Compound  Symmetry  Case  Method  Result  observed
rocksalt titanium monocarbide  -  under 6 GPa  MEAM (force field)  V/N 10.5 Å^3/atom  TiC (Fm-3m) at ambient pressure: volume = 10.13 Å³/atom (diffraction)
CaCu5-type LaNi5  P6/mmm  at 4 GPa  SevenNet-l3i5 (machine-learned potential)  V/N 13.9 Å^3/atom  LaNi5 (P6/mmm) at ambient pressure: volume = 14.46 Å³/atom (diffraction)
In₃TeSeS  Cm, no. 8  under biaxial strain of +2% in the (100) plane  r2SCAN+rVV10  electron effective mass m* 0.14 m_0  -
GeSiO4  P2/c  -1% biaxial strain in the (001) plane  GGA-PBE  distance from Ge to its farthest first-shell neighbor 1.956 Å; ε<sub>zz</sub> (z normal to the (001) plane) 0.606 %  -
ordered ScGa<sub>0.5</sub>Al<sub>0.5</sub>O<sub>3</sub>  P-6m2  -  HSE  calculated VBM–CBM gap 5.01 eV  -
ordered W<sub>0.5</sub>Mo<sub>0.5</sub>Se<sub>0.75</sub>Te<sub>1.25</sub>  P3m1  -  HSE  calculated lowest direct band-gap energy E<sub>dir</sub> 1.020 eV  -
lead(II) sulfite  P2<sub>1</sub>/m  (010)-plane biaxial strain: +2.25%  GGA-PBEsol  electron effective mass m* 0.62 m_0  -
PtCu5Al2  R-3m  at 2 GPa  r²SCAN  dilatation ΔV/V -1.159 %  -
ordered InSe<sub>0.75</sub>S<sub>0.25</sub>  P3m1  -  DFT-LDA  calculated lowest direct band-gap energy E<sub>dir</sub> 0.161 eV  -
Ti<sub>2</sub>N<sub>2</sub>O  Cmc2<sub>1</sub>  -  RPBE  V/N 17.1 Å^3/atom  -
Li<sub>4</sub>CaN<sub>2</sub>  I4<sub>1</sub>/amd  (001)-plane biaxial strain: +1.2%  GGA-PBEsol  ε<sub>zz</sub> (z normal to the (001) plane) -0.564 %  -
CaAgCoAs<sub>2</sub>  I-4m2  (001) plane strained biaxially by -1.5%, remaining dimensions unchanged  optB88-vdW  magnetization M 0.00 μB per atom  -
CsRbGeI<sub>6</sub>  F-43m  -  MACE-MPA-0 (machine-learned potential)  arithmetic mean of the Voigt and Reuss shear moduli 2.77 GPa; E<sub>VRH</sub> 7.65 GPa; elastic stiffness constant C<sub>11</sub> 13.48 GPa; elastic stiffness constant C<sub>12</sub> 9.24 GPa; elastic stiffness constant C<sub>44</sub> 3.31 GPa; ν<sub>VRH</sub> 0.380  -
MoSO6  Pmn21  at 1 GPa  DFT-LDA  V/N 12.3 Å^3/atom  MoSO6 (C2/c) at ambient pressure: volume = 14.08 Å³/atom (153 K, diffraction)
TiNbSe4  P-4m2  -  GGA-PBE  spin polarization P close to the Fermi level 93.49 %  -
Ba<sub>2</sub>YInSe<sub>5</sub>  Cmc2<sub>1</sub>  (001)-plane biaxial strain: -1%  r²SCAN  electron effective mass m* 0.25 m_0  -
coesite (silicon dioxide)  -  -  GGA-PBEsol  lowest zone-center optical phonon frequency (negative if imaginary) 73.26 1/cm; mean electronic dielectric constant ε<sub>∞</sub> 2.669; polarization-averaged long-wavelength refractive index 1.634  refractive index = 1.52 (moganite, at 589 nm, mean index); SiO2 (amorphous): electronic permittivity = 2.15 (high-frequency dielectric constant)
cotunnite (lead(II) chloride)  -  -  GGA-PBEsol  distance from Pb to its farthest first-shell neighbor 3.054 Å  -
Mn<sub>2</sub>OS  P2<sub>1</sub>/m  (100)-plane biaxial strain: -2.4%  LDA+U  magnetization M 0.00 μB per atom  -
Sr<sub>2</sub>PbTiO<sub>6</sub>  I4/m  -  RPBE  electron effective mass m* 0.40 m_0  -
Ta<sub>4</sub>Nb<sub>2</sub>N<sub>3</sub>  C2/m  -  PW91  DOS within ~0.2 eV of E<sub>F</sub> 0.383 states/eV per atom  -
Ca<sub>2</sub>FeI<sub>6</sub>  Fm-3m  with the lattice vectors of Sr<sub>2</sub>FeI<sub>6</sub>  DFT-LDA  avg. NN distance r<sub>NN</sub> 2.791 Å; mean bond length between the Ca site and its 12 nearest neighbours 3.692 Å  -
hcp Au  P63/mmc  -  GGA-PBE  DOS within ~0.2 eV of E<sub>F</sub> 0.312 states/eV per atom; mean Fermi speed 12.82 10⁵ m/s; arithmetic mean of the Voigt and Reuss shear moduli 23.84 GPa; E<sub>VRH</sub> 67.58 GPa; E − E<sub>fcc</sub> 9.44 meV per atom; ν<sub>VRH</sub> 0.417  Au (Fm-3m): Poisson's ratio = 0.44 (293 K); Au (fcc, Fm-3m): Young's modulus = 80 GPa (293 K); Au (phase not stated): shear modulus = 27.4 GPa (78 K, wire, torsional oscillation)
MoReTe4  P-6m2  -  PBE+D3(BJ)  V/N 24.2 Å^3/atom  -
CSi<sub>3</sub>  P2<sub>1</sub>/m  -  GGA-PBEsol  calculated VBM–CBM gap 0.00 eV  -
ordered Hf<sub>0.75</sub>Ti<sub>0.25</sub>O<sub>2</sub>  Cmmm  -  SevenNet-l3i5 (machine-learned potential)  lowest zone-center optical phonon frequency (negative if imaginary) -242.1 1/cm  -
Ca2FeTaO6  P4/mmm  -  LAK  calculated VBM–CBM gap 0.00 eV  -
Ga<sub>2</sub>B<sub>4</sub>N<sub>5</sub>As  P3m1  under 1 GPa  PBE+D3(BJ)  dilatation ΔV/V -2.409 %  -
ordered In<sub>0.5</sub>Al<sub>0.5</sub>As<sub>0.5</sub>Sb<sub>0.5</sub>  Pmm2  -  HSE  calculated VBM–CBM gap 0.69 eV  -
La<sub>3</sub>NaAu<sub>2</sub>O<sub>6</sub>  C2/m  -  MACE-MPA-0 (machine-learned potential)  bulk modulus K 78 GPa  -
In2GaAlN4  Pm  +1% uniaxial strain along [001]  PET-MAD-S 1.6 (machine-learned potential)  V/N 13.2 Å^3/atom  -
ordered Sn<sub>0.5</sub>Ge<sub>0.25</sub>Si<sub>0.25</sub>  R3m  -  DFT-LDA  DOS within ~0.2 eV of E<sub>F</sub> 0.183 states/eV per atom; mean Fermi speed 4.964 10⁵ m/s  -